hexagonal ordered Hf0.5Zr0.5 (space group #187) by revPBE => volume 23.4 Å³ per atom
monoclinic ordered Ge1.5Si1.5N4 (space group #9), +1% biaxial strain in the (001) plane by PBEsol => volume 11.6 Å³ per atom
Cs2AgYI6 (space group Fm-3m) by revTPSS => volume 43.9 Å³ per atom
CsCl-type InPd, at 7.5 GPa by PBE => volume 17.1 Å³ per atom
tetragonal SnNb2Ba3O9 (space group #123) by MACE-MPA-0 (machine-learned potential) => volume 14.6 Å³ per atom
trigonal ordered Ga0.5Al0.5N (space group #156), -1.6% biaxial strain in the (11-20) plane by CHGNet 0.3.0 (machine-learned potential) => volume 11.0 Å³ per atom
monoclinic PtTiS2Se2 (space group #10) by optB88-vdW => volume 21.4 Å³ per atom
orthorhombic InNi2Sb (space group #71), at 8 GPa by PBE => volume 15.4 Å³ per atom
Ga2AlAs3 (space group I-4m2), +1% uniaxial strain along [110] by SevenNet-l3i5+D3(BJ) (machine-learned potential) => volume 23.0 Å³ per atom
orthorhombic CuAu (space group #38) by EAM (force field) => volume 15.1 Å³ per atom; vs observed: CuAu (P4/mmm): volume 14.39 Å³/atom (diffraction)
rock-salt ZnS by PBEsol => volume 15.8 Å³ per atom; vs observed: ZnS (8-layer polytype, P63mc): volume 19.71 Å³/atom (diffraction)
cubic ordered Mg0.5Cd0.5 (space group #221) by MACE-MPA-0 (machine-learned potential) => volume 21.4 Å³ per atom; vs observed: Mg0.5Cd0.5 (Pmma): volume 21.31 Å³/atom (diffraction)